Q: What does DFT (LDA) give for Ga3BSb4 (space group P-4m2)?
A: The lowest zone-center optical phonon frequency (negative if imaginary) is 45.42 cm^-1.

Task: estimate the hybrid DFT (HSE06) result for ZrSi2-type hafnium digermanide.
Answer: lowest zone-center optical phonon frequency (negative if imaginary) 79.42 cm^-1

Task: estimate the DFT (LDA) result for Cs2NaGaH6 (space group Fm-3m, no. 225) (at the lattice parameters of Cs2NaInH6).
Answer: lowest zone-center optical phonon frequency (negative if imaginary) 73.36 cm^-1 and birefringence Δn (ne − no) 0.000

Q: What does SevenNet-l3i5 (machine-learned potential) give for NiAsSe (space group Pmn21)?
A: The lowest zone-center optical phonon frequency (negative if imaginary) is 93.22 cm^-1.

Task: estimate the HSEsol result for Ti2ZnIn (space group P4/mmm, no. 123).
Answer: lowest zone-center optical phonon frequency (negative if imaginary) 146.4 cm^-1

Q: What does MACE-MPA-0 (machine-learned potential) give for AlIn3Ge2S2 (space group C2)?
A: The lowest zone-center optical phonon frequency (negative if imaginary) is 47.49 cm^-1.

In experiments on unstrained GeO2 (P42/mnm), the electronic permittivity is 4.4 (along c). In experiments on unstrained GeO2 (crystalline, 6-coordinated Ge, P42/mnm), the refractive index is 2.016 (at 589 nm, mean over crystal directions if anisotropic).
Task: estimate the DFT-PBEsol result for rutile GeO2 (space group P42/mnm) (-2.25% biaxial strain in the (110) plane).
Answer: lowest zone-center optical phonon frequency (negative if imaginary) 121.3 cm^-1, ⟨ε∞⟩ 4.251 and directionally averaged long-wavelength refractive index 2.062

Q: What does DFT-PBEsol give for Ta7Cr (space group Cmmm, no. 65)?
A: The lowest zone-center optical phonon frequency (negative if imaginary) is 90.07 cm^-1.

Q: What does DFT-PBEsol give for SrAgO2 (space group P4/mmm, no. 123) (-0.8% [001] uniaxial strain)?
A: The lowest zone-center optical phonon frequency (negative if imaginary) is 91.81 cm^-1.

Task: estimate the DFT-PBEsol result for NbTiCN (space group R3m, no. 160).
Answer: lowest zone-center optical phonon frequency (negative if imaginary) 184.1 cm^-1

Task: estimate the PET-OMat-S (machine-learned potential) result for NaCaP (space group F-43m, no. 216).
Answer: lowest zone-center optical phonon frequency (negative if imaginary) 194.1 cm^-1, κl,avg (300 K) 6.508 W/mK and average lattice thermal conductivity of the isotopically pure crystal at 300 K 6.559 W/mK

Task: estimate the DFT (LDA) result for H5NI2 (space group Imm2, no. 44).
Answer: lowest zone-center optical phonon frequency (negative if imaginary) 53.92 cm^-1